Task: estimate the DFT (LDA) result for a two-dimensional crystal of GeSb2S2Te2.
Answer: calculated smallest direct gap 0.908 eV

Q: What does HSE06@PBE give for rhombohedral NaBiS2 (#166) (-1.5% biaxial strain in the (0001) plane)?
A: The calculated smallest direct gap is 2.321 eV.
When NaBiS2 (alloy, Fm-3m) is measured, the band gap is 1.4 eV (nanostructure, optical absorption).

Task: estimate the hybrid DFT (HSE06) result for trigonal ordered Hg0.5Zn0.5S0.875Se0.125 (#156) (-4.5% uniaxial strain along [0001]).
Answer: calculated smallest direct gap 1.217 eV

Task: estimate the HSE06@PBE result for 8H-ZnS (P63mc) (+1.5% uniaxial strain along [0001]).
Answer: calculated smallest direct gap 3.083 eV
In experiments on unstrained ZnS (8H, P63mc), the band gap is 3.83 eV.

Task: estimate the DFT-PBE result for Ge3Si3N8 (P-6) (-1% biaxial strain in the (0001) plane).
Answer: calculated smallest direct gap 3.453 eV

Q: What does hybrid DFT (HSE06) give for MgZn5Te6 (R3)?
A: The calculated smallest direct gap is 2.304 eV.

Task: estimate the PBE0@PBE result for orthorhombic GaAl2N3 (#21).
Answer: calculated smallest direct gap 5.252 eV
Experimentally, GaAl2N3 (alloy, P63mc) has a band gap of 4.87 eV (film, optical transmittance and reflectance).

Task: estimate the HSE06@PBE result for W3MoO12 (P4/mmm) (+2% biaxial strain in the (110) plane).
Answer: calculated smallest direct gap 1.874 eV

Task: estimate the hybrid DFT (HSE06) result for Sn5Ge7 (C2) (+1.5% biaxial strain in the (010) plane).
Answer: calculated smallest direct gap 0.439 eV

Q: What does hybrid DFT (HSE06) give for tetragonal ordered ZnS0.4Se0.6 (#119) (+1% biaxial strain in the (100) plane)?
A: The calculated smallest direct gap is 2.437 eV.
Experiment gives ZnS0.4Se0.6 (alloy, F-43m) a band gap of 2.83 eV (film, optical transmittance).

Q: What does HSE06@PBE give for trigonal CsRbPb2Sn2O7 (#143) (+3% uniaxial strain along [1-100]) (remark: doubtful: the cells may differ in a second way, such as a distortion that only some of them made, so their differences needn't come from the stated change)?
A: The calculated smallest direct gap is 3.847 eV.

Task: estimate the HSE06@PBE result for In3AlO6 (R3).
Answer: calculated smallest direct gap 3.422 eV

Q: What does optB88-vdW give for 2H-WSe2 (P63/mmc) (-2.4% biaxial strain in the (0001) plane)?
A: The calculated smallest direct gap is 1.732 eV.
In the lab, unstrained WSe2 (P63/mmc) shows a smallest direct gap of 1.62 eV (spectroscopic ellipsometry).

Q: What does DFT-PBE give for monoclinic ordered Sn1.5Ge1.5N4 (#6) (+2.25% biaxial strain in the (100) plane)?
A: The calculated smallest direct gap is 0.439 eV.

Task: estimate the HSE06@PBE result for tetragonal HfO2 (+1% uniaxial strain along [001]).
Answer: calculated smallest direct gap 6.586 eV
Experiment gives unstrained HfO2 (phase not stated) a smallest direct gap of 5.9 eV.

Q: What does HSEsol give for triclinic ordered Zr0.25Ti0.75O2 (#1) (on the lattice of Hf3ZrO8)?
A: The calculated smallest direct gap is 4.014 eV.

Task: estimate the DFT (LDA) result for orthorhombic Y3InN4 (#65).
Answer: calculated smallest direct gap 0.732 eV

Q: What does vdW-DF-cx give for Al4GaB7N12 (P3m1)?
A: The calculated smallest direct gap is 2.823 eV.

Task: estimate the HSE06@PBE result for tetragonal ordered BaHf0.5Zr0.5O3 (#123).
Answer: calculated smallest direct gap 5.389 eV

Task: estimate the PBE0@PBE result for monoclinic ordered Ta1.5Nb0.5O5 (#6) (-3.6% biaxial strain in the (001) plane).
Answer: calculated smallest direct gap 5.405 eV

Task: estimate the mBJ result for trigonal MgCd2Te3 (#156) (+2% biaxial strain in the (0001) plane, other dimensions held).
Answer: calculated smallest direct gap 2.003 eV

Task: estimate the DFT (LDA) result for Ga-jadeite (NaGaSi2O6) (+2.25% uniaxial strain along [010]).
Answer: calculated smallest direct gap 3.924 eV

Task: estimate the PBE0@PBE result for orthorhombic ordered Sn0.25Si0.75O2 (#42).
Answer: calculated smallest direct gap 6.026 eV

Q: What does HSE06@PBE give for trigonal HfSSe (#156) (+2% biaxial strain in the (0001) plane, other dimensions held)?
A: The calculated smallest direct gap is 2.594 eV.